Simulation summary

| crystal | space group | system | functional | remark | V/N [Å³ per atom] | experiment |
|---|---|---|---|---|---|---|
| V2S3Te | P3m1 | - | rev-vdW-DF2 | - | 18.9 | - |
| HfMoN2 | P-6 | - | GGA-PBEsol | - | 11.3 | - |
| Sr2HfTiO6 | P4/mmm, No. 123 | 15 GPa | GGA-PBE | - | 12.3 | - |
| In2GaBN4 | Cm, No. 8 | - | GFN1-xTB (tight binding) | - | 12.9 | - |
| ScZnInO4 | R3m, No. 160 | - | GGA-PBEsol | - | 12.5 | - |
| TlTe | I4/mcm | +2% biaxial strain in the (100) plane | MACE-MPA-0 (machine-learned potential) | - | 35.3 | unstrained TlTe (I4/mcm): volume 32.37 Å³/atom (diffraction) |
| V2W3 | C2/m, No. 12 | +3.6% [001] uniaxial strain | GGA-PBEsol | - | 14.8 | - |
| MgAl2SnO6 | R32, No. 155 | - | r²SCAN | - | 9.5 | - |
| Cd6TeS2Se3 | C2, No. 5 | - | GGA-PBE | - | 29.7 | - |
| MnFe2Ni | P4/mmm | -1% uniaxial strain along [001] | LDA | doubtful | 10.0 | - |
| chalcopyrite ZnGeAs2 | I-42d | - | PBE+D3(BJ) | - | 22.6 | volume 22.40 Å³/atom (diffraction) |
| Heusler LiAg2Sn | Fm-3m | - | LAK | - | 19.8 | volume 17.90 Å³/atom (293 K, diffraction) |
| LiPd2Sn | Fm-3m | - | rev-vdW-DF2 | - | 15.7 | volume 15.36 Å³/atom (diffraction) |
| In3Sb2As | P3m1, No. 156 | - | GGA-PBE | - | 34.2 | - |
| MgCu3S4 | P4mm, No. 99 | 16 GPa | GGA-PBE | - | 14.7 | - |
| isoferroplatinum (Pt3Fe) | - | - | GGA-PBE | not the ground state | 15.0 | volume 14.42 Å³/atom (diffraction) |
| In6GaSb2As5 | R3m, No. 160 | - | GGA-PBEsol | - | 29.2 | - |
| Li3Fe3PtO8 | R-3m, No. 166 | - | GGA-PBEsol | not the ground state | 9.8 | - |
| CrMoB4 | P-6m2, No. 187 | - | GGA-PBEsol | - | 8.4 | - |
| Pd3P | Pnma | -1.6% uniaxial strain along [010] | GGA-PBEsol | - | 14.2 | unstrained Pd3P (Pnma): volume 14.35 Å³/atom (diffraction) |
| YCu4Al8 | I4/mmm, No. 139 | - | PET-OMAD-S (machine-learned potential) | - | 14.9 | - |
| HgCd2SeTe2 | I-4m2, No. 119 | - | LDA | - | 30.9 | - |
| Ba2TiPbO6 | Amm2, No. 38 | -1.5% (001) biaxial strain | SevenNet-0 (machine-learned potential) | - | 15.0 | - |
| Ga2TeSe | R3m, No. 160 | -1.2% (0001) biaxial strain | PET-OMAD-S+D3(BJ) (machine-learned potential) | - | 25.0 | - |